First-principles data

α-Ti (#194) by AM05 => longitudinal speed of sound in a polycrystal 6.101 km/s, transverse speed of sound in a polycrystal 2.984 km/s, elastic Debye temperature 389.0 K [experiment: longitudinal speed of sound 6.33 km/s (polycrystal, 293 K), transverse speed of sound 3.125 km/s (polycrystal, 295 K), Debye temperature 430 K (hcp)]
half-Heusler BiPtY by DFT (r2SCAN) => longitudinal speed of sound in a polycrystal 3.807 km/s, transverse speed of sound in a polycrystal 2.051 km/s, elastic Debye temperature 232.9 K [experiment: Debye temperature 222 K (single crystal, calorimetric, relaxation calorimetry)]
rock-salt LaN by MACE-MPA-0 (machine-learned potential) => longitudinal speed of sound in a polycrystal 5.500 km/s, transverse speed of sound in a polycrystal 3.007 km/s, elastic Debye temperature 376.7 K [experiment: Debye temperature 300 K (B1, calorimetric, computed per mole of metal atoms, not per mole of all atoms, low-temperature specific heat)]
Zn4TeSe3 (P-43m) by PET-OMAD-S (machine-learned potential) => longitudinal speed of sound in a polycrystal 4.142 km/s, transverse speed of sound in a polycrystal 2.208 km/s, elastic Debye temperature 255.5 K